## ScInS$_3$ (I4$_1$/amd, no. 141)
r2SCAN+rVV10 results
calculated band gap: 1.83 eV

## aluminum arsenite (AlAsO$_3$) (R$\bar{3}$, no. 148)
hybrid DFT (HSE06) results
calculated band gap: 5.24 eV

## Ag$_2$BeSiSe$_4$ (I$\bar{4}$, no. 82)
r2SCAN+rVV10 results
calculated band gap: 1.89 eV

## LiSnBr$_3$ (R3c, no. 161)
G0W0 with spin-orbit coupling results
calculated band gap: 4.77 eV

## Tl2BeSnTe4 (I-42m)
hybrid DFT (HSE06) results
calculated band gap: 0.95 eV

## Ho$_2$SeS$_2$ (Fddd, no. 70)
hybrid DFT (HSE06) results
remark: 4f levels left out
calculated band gap: 2.28 eV

## Zn$_3$InAlSe$_6$ (R3, no. 146)
hybrid DFT (HSE06) results
calculated band gap: 2.35 eV

## GaAl$_3$As$_4$ (P$\bar{4}$3m, no. 215)
evGW0 results
calculated band gap: 2.26 eV
observed: Ga0.25Al0.75As (alloy, F-43m): band gap = 2.0 eV (300 K, indirect, Schottky barrier photoresponse)

## BiSc$_3$Te$_3$ (P2$_1$/m, no. 11)
r2SCAN+rVV10 results
calculated band gap: 0.00 eV

## Sr$_2$OTe (P4/nmm, no. 129)
hybrid DFT (HSE06) results
calculated band gap: 1.89 eV

## MgBe$_2$Se$_3$ (Cmc2$_1$, no. 36)
an optimally tuned hybrid with spin-orbit coupling results
calculated band gap: 5.09 eV

## Mn$_3$Cu$_{13}$ (Im$\bar{3}$m, no. 229)
DFT (r2SCAN) results
calculated band gap: 0.00 eV

## LiSb$_2$Te$_4$ (R$\bar{3}$m, no. 166)
r2SCAN+rVV10 results
calculated band gap: 0.00 eV

## LiLaSe2 (R-3m)
DFT (r2SCAN) results
calculated band gap: 2.18 eV

## PbPtSe (Pca2$_1$, no. 29)
hybrid DFT (HSE06) results
calculated band gap: 0.00 eV

## Ag$_2$GeS$_3$ (Cmc2$_1$, no. 36)
hybrid DFT (HSE06) results
calculated band gap: 1.63 eV
observed: optical gap = 2.04 eV (extrapolated as for an indirect gap, at an unstated temperature, by diffuse reflectance, on a polycrystalline sample)

## olivine-type beryllium aluminate
hybrid DFT (HSE06) results
calculated band gap: 8.34 eV
observed: band gap = 9.0 eV (approximate value)

## Ba$_3$CoO$_5$ (I4/mcm, no. 140)
hybrid DFT (HSE06) results
calculated band gap: 2.06 eV

## Sb$_2$SiTe$_4$ (R$\bar{3}$m, no. 166)
vdW-DF3-opt2 results
remark: without spin-orbit coupling
calculated band gap: 0.00 eV

## SbSiSe (Pnna, no. 52)
HSE06+D3 results
calculated band gap: 2.05 eV

## YBO$_2$Se (Cmc2$_1$, no. 36)
hybrid DFT (HSE06) results
calculated band gap: 3.24 eV
observed: band gap = 3.45 eV (optical)

## AgCu2SbS4 (I-42m)
r2SCANh results
calculated band gap: 0.71 eV

## BaPd2Zn2 (I4/mmm)
DFT (r2SCAN) results
calculated band gap: 0.00 eV

## Cu$_2$HgIn$_2$S$_5$ (Cm, no. 8)
hybrid DFT (HSE06) results
calculated band gap: 0.75 eV

## K$_2$GeAs$_2$ (Ibam, no. 72)
G0W0 with spin-orbit coupling results
calculated band gap: 1.97 eV

## K$_3$LiIrO$_4$ (C2/c, no. 15)
DFT (r2SCAN) results
calculated band gap: 1.21 eV

## B20 ruthenium monosilicide
TASK results
calculated band gap: 0.30 eV
observed: band gap = 0.31 eV (activated resistivity)

## InSiS3 (P-31m)
hybrid DFT (HSE06) results
calculated band gap: 2.10 eV

## Tl$_2$Pd$_3$Se$_4$ (Fmmm, no. 69)
DFT (r2SCAN) results
calculated band gap: 0.30 eV

## TbSF (P4/nmm)
DD-r2SCANH results
remark: 4f levels left out
calculated band gap: 2.75 eV

## Ba$_3$TeO$_4$Br$_2$ (Amm2, no. 38)
hybrid DFT (HSE06) results
calculated band gap: 4.46 eV

## AgSn$_2$Te$_3$ (P$\bar{3}$m1, no. 164)
DFT (r2SCAN) results
calculated band gap: 0.00 eV